Q: What does PBE+D3(BJ) give for trigonal ScBi2CuSe5 (P3m1)?
A: The D_calc is 6.847 g/cm^3, the mean NN distance is 2.689 Å, the cell parameter a is 4.042 Å, the unit cell dimension c is 15.79 Å and the mean bond length between the Sc site and its 6 nearest neighbours is 2.749 Å.

Q: What does DFT (PBEsol) give for Sc5Y2N7 (C2/m)?
A: The D_calc is 4.910 g/cm^3, the mean NN distance is 2.248 Å, the cell parameter a is 14.17 Å, the cell length b is 3.240 Å, the unit cell dimension c is 7.962 Å and the conventional unit cell angle β is 112.1 degrees.

Q: What does DFT (PBEsol) give for orthorhombic In3GaSb4 (Amm2)?
A: The D_calc is 5.650 g/cm^3, the mean NN distance is 2.740 Å, the cell parameter a is 4.540 Å, the cell length b is 9.090 Å, the unit cell dimension c is 12.84 Å and the mean bond length between the In site and its 4 nearest neighbours is 2.809 Å.

Q: What does rev-vdW-DF2 give for hexagonal NbNI (P-6m2)?
A: The D_calc is 6.564 g/cm^3, the mean NN distance is 2.295 Å, the cell parameter a is 3.438 Å, the unit cell dimension c is 11.55 Å and the mean bond length between the N site and its 4 nearest neighbours is 1.992 Å.

Q: What does DFT (r2SCAN) give for orthorhombic NbScO4 (Cmmm)?
A: The D_calc is 4.689 g/cm^3, the mean NN distance is 1.997 Å, the cell parameter a is 6.665 Å, the cell length b is 6.855 Å, the unit cell dimension c is 3.129 Å and the mean bond length between the Sc site and its 6 nearest neighbours is 2.107 Å.

Q: What does DFT (PBEsol) give for Sr2ScTaO6 (P4/mmm)?
A: The D_calc is 6.256 g/cm^3, the mean NN distance is 2.128 Å, the cell parameter a is 4.027 Å, the unit cell dimension c is 8.135 Å and the mean bond length between the Ta site and its 6 nearest neighbours is 1.991 Å.

Q: What does DFT (PBE) give for monoclinic Bi2Co3S2 (C2/m)?
A: The D_calc is 8.480 g/cm^3, the mean NN distance is 2.312 Å, the cell parameter a is 10.85 Å, the cell length b is 8.014 Å, the unit cell dimension c is 7.952 Å and the conventional unit cell angle β is 131.7 degrees.

Q: What does DFT (PBE) give for hexagonal Sr3BAsO3 (P63/mmc)?
A: The D_calc is 4.110 g/cm^3, the mean NN distance is 2.073 Å, the cell parameter a is 5.322 Å, the unit cell dimension c is 13.07 Å and the mean radius of the first coordination shell around the strontium site is 2.606 Å.

Task: estimate the DFT (PBEsol) result for trigonal AsGaN2 (P3m1).
Answer: D_calc 4.971 g/cm^3, mean NN distance 1.935 Å, cell parameter a 3.134 Å, unit cell dimension c 6.781 Å and mean bond length between the As site and its 4 nearest neighbours 2.312 Å

Q: What does rev-vdW-DF2 give for hexagonal SnMoW2S8 (P-6m2)?
A: The D_calc is 6.096 g/cm^3, the mean NN distance is 2.461 Å, the cell parameter a is 3.275 Å, the unit cell dimension c is 24.60 Å and the mean bond length between the Sn site and its 6 nearest neighbours is 2.525 Å.

Task: estimate the DFT (PBE) result for MgCdTe2 (P3m1).
Answer: D_calc 4.599 g/cm^3, mean NN distance 2.834 Å, cell parameter a 4.644 Å, unit cell dimension c 7.577 Å and mean bond length between the Te site and its 4 nearest neighbours 2.843 Å

Task: estimate the DFT (PBEsol) result for monoclinic Nb4AsP3 (Cc) (Cc-ordered, unlike-pair fraction 38%).
Answer: D_calc 7.029 g/cm^3, mean NN distance 2.518 Å, cell parameter a 9.477 Å, cell length b 9.477 Å, unit cell dimension c 6.150 Å and conventional unit cell angle β 112.6 degrees

Task: estimate the DFT (LDA) result for rhombohedral Ru2N (R-3m).
Answer: D_calc 11.26 g/cm^3, mean NN distance 2.103 Å, cell parameter a 2.707 Å, unit cell dimension c 15.07 Å and mean bond length between the Ru site and its 3 nearest neighbours 2.103 Å

Task: estimate the DFT (PBE) result for cubic IrBaO3 (Pm-3m).
Answer: D_calc 9.212 g/cm^3, mean NN distance 2.210 Å, cell parameter a 4.083 Å and mean bond length between the Ir site and its 6 nearest neighbours 2.041 Å
As measured, it has a = 4.101 Å (diffraction). As measured, IrBaO3 (9R, C2/m) has a density of 8.84 g/cm³ (crystallographic density).

Task: estimate the DFT (PBEsol) result for tetragonal ZrAl2SrO6 (P4/mmm).
Answer: D_calc 5.499 g/cm^3, mean NN distance 1.975 Å, cell parameter a 3.672 Å, unit cell dimension c 7.364 Å and mean bond length between the Sr site and its 12 nearest neighbours 2.712 Å

Q: What does DFT (PBEsol) give for WC-type VN (P-6m2)?
A: The D_calc is 6.453 g/cm^3, the mean NN distance is 2.043 Å, the cell parameter a is 2.712 Å, the unit cell dimension c is 2.624 Å and the mean bond length between the V site and its 6 nearest neighbours is 2.043 Å.
When VN (cubic, Fm-3m) is measured, the density is 6.11 g/cm³.